DFT results

DFT (PBEsol) gives the (110) surface plane of C1b NiMnSb (d_slab = 8.2 Å) a density of states within about 0.2 eV of the Fermi level of 0.374 states/eV per atom, a spin polarisation near the Fermi level of 61.39 % and a largest spin moment on one atom of 3.777 μB.
r2SCAN meta-GGA gives the (110) surface of CoNiCu in I4mm (8.7 Å film) a density of states within about 0.2 eV of the Fermi level of 0.795 states/eV per atom, a spin polarisation near the Fermi level of -66.94 % and a largest spin moment on one atom of 2.067 μB.
DFT (PBEsol) predicts that the (100) surface of RuIr in C2/m (4.4 Å film) has a density of states within about 0.2 eV of the Fermi level of 1.488 states/eV per atom.
DFT (PBEsol) predicts that the (10-10) surface of NiAs-type SnCu in P63/mmc (10.7 Å film) (remark: doubtful) has a density of states within about 0.2 eV of the Fermi level of 0.468 states/eV per atom.
PBEsol+SOC gives the (0001) surface plane of hexagonal elemental thallium in #194 (d_slab = 5.6 Å) a density of states within about 0.2 eV of the Fermi level of 1.002 states/eV per atom.
DFT-LDA predicts that a (111) film of Ti (about 14 Å thick) has a density of states within about 0.2 eV of the Fermi level of 1.907 states/eV per atom.
WC predicts that nickel has a density of states within about 0.2 eV of the Fermi level of 1.612 states/eV per atom, a mean Fermi velocity of 2.929 10⁵ m/s, a spin polarisation near the Fermi level of -78.93 % and a largest spin moment on one atom of 0.670 μB. As measured, it has an ordered moment of 0.62 μB (for Ni, neutron scattering).
revPBE predicts that the (110) surface of AuIn in P4/mmm (5.3 Å film) has a density of states within about 0.2 eV of the Fermi level of 0.411 states/eV per atom.
DFT (PBEsol) predicts that the (100) surface plane of monoclinic ordered W₀.₅Mo₀.₅Si₂ in #12 (d_slab = 15.7 Å) has a density of states within about 0.2 eV of the Fermi level of 0.320 states/eV per atom.
DFT (PBEsol) predicts that the (112̄0) surface plane of delafossite PdCoO₂ in #166 (d_slab = 8.4 Å) has a density of states within about 0.2 eV of the Fermi level of 0.511 states/eV per atom.
PW91 predicts that cubic Ti-Mo-Al compound Ti₂MoAl in #225 has a density of states within about 0.2 eV of the Fermi level of 0.706 states/eV per atom and a mean Fermi velocity of 3.149 10⁵ m/s.
DFT (PBE) predicts that a (111) slab of Y-In compound YIn₃ (thickness ~10 Å, Al replacing the outermost In atoms) (remark: doubtful) has a density of states within about 0.2 eV of the Fermi level of 0.617 states/eV per atom.
DFT (PBEsol) predicts that the (010) surface plane of orthorhombic Nb₃CN₂ in #38 (d_slab = 9.1 Å) has a density of states within about 0.2 eV of the Fermi level of 0.653 states/eV per atom.
r2SCAN meta-GGA predicts that alpha-Zr in P63/mmc has a density of states within about 0.2 eV of the Fermi level of 0.851 states/eV per atom and a mean Fermi velocity of 3.384 10⁵ m/s.
DFT (PBEsol) predicts that the (100) surface plane of tetragonal SrSnP (strontium tin phosphide) in #129 (d_slab = 10.8 Å) (remark: doubtful: the average over energy may be far from the value at the Fermi level itself, and can even change the other way) has a density of states within about 0.2 eV of the Fermi level of 0.327 states/eV per atom.
DFT (PBE) predicts that tetragonal Mn-Co-Cu-Al compound MnCoCuAl in #99 (remark: not the ground state) has a density of states within about 0.2 eV of the Fermi level of 0.458 states/eV per atom, a mean Fermi velocity of 4.570 10⁵ m/s, a spin polarisation near the Fermi level of -2.15 %, a largest spin moment on one atom of 3.310 μB, a shear modulus (Hill average) of 65.27 GPa and a Young's modulus (Hill average) of 169.7 GPa.
DFT (PBE) gives the (111) surface plane of cubic elemental ruthenium in #225 (d_slab = 10.9 Å) a density of states within about 0.2 eV of the Fermi level of 1.239 states/eV per atom.
DFT-LDA gives the (100) surface plane of orthorhombic Ag₂SnTe₃ (silver tin telluride) in #44 (d_slab = 6.8 Å) a density of states within about 0.2 eV of the Fermi level of 0.352 states/eV per atom.
DFT-LDA predicts that orthorhombic iron tetraboride in #58 has a density of states within about 0.2 eV of the Fermi level of 0.329 states/eV per atom.
RPBE predicts that the (100) surface plane of B11 TiAg in #129 (d_slab = 7.2 Å) has a density of states within about 0.2 eV of the Fermi level of 0.882 states/eV per atom.
DFT (PBE) gives the (001) surface of MnP-type NiSi in Pnma (5.5 Å film) a density of states within about 0.2 eV of the Fermi level of 0.647 states/eV per atom.
rSCAN predicts that the (112̄0) surface plane of trigonal WAlN₂ (tungsten aluminum nitride) in #156 (d_slab = 7.4 Å) has a density of states within about 0.2 eV of the Fermi level of 0.141 states/eV per atom.
DFT (PBEsol) predicts that the (10-10) surface of hcp Pb in P63/mmc (9.0 Å film) has a density of states within about 0.2 eV of the Fermi level of 0.607 states/eV per atom.
PW91 gives tetragonal Co-Cu-Al compound CoCuAl₂ in #123 a density of states within about 0.2 eV of the Fermi level of 0.415 states/eV per atom, a mean Fermi velocity of 5.022 10⁵ m/s, a spin polarisation near the Fermi level of 3.80 % and a largest spin moment on one atom of 0.374 μB.
r2SCAN meta-GGA gives tetragonal Hf₃C₂N in #139 a density of states within about 0.2 eV of the Fermi level of 0.176 states/eV per atom.
PBE+SOC gives monoclinic W₃Ge₂Si₄ in #12 a density of states within about 0.2 eV of the Fermi level of 0.116 states/eV per atom.
DFT (PBEsol) gives the (001) surface plane of maslovite (PtBiTe) (d_slab = 13.5 Å) a density of states within about 0.2 eV of the Fermi level of 0.410 states/eV per atom.
r2SCAN meta-GGA gives a sheet of Ge2Si in I4/mmm (1 layer) (remark: doubtful) a density of states within about 0.2 eV of the Fermi level of 0.416 states/eV per atom.
r2SCAN meta-GGA gives the (100) surface plane of tetragonal Pd-Pt compound PdPt in #129 (d_slab = 8.2 Å) a density of states within about 0.2 eV of the Fermi level of 1.908 states/eV per atom.
DFT (PBEsol) gives LaRu2As2 in I4/mmm a density of states within about 0.2 eV of the Fermi level of 0.502 states/eV per atom.
LDA (VWN) gives a (110) slab of Mn-Rh compound MnRh (approximately 8 Å thick) a density of states within about 0.2 eV of the Fermi level of 1.116 states/eV per atom, a spin polarisation near the Fermi level of 34.80 % and a largest spin moment on one atom of 3.554 μB.
DFT (PBE) gives TaNbAsP in Imm2 a density of states within about 0.2 eV of the Fermi level of 0.171 states/eV per atom.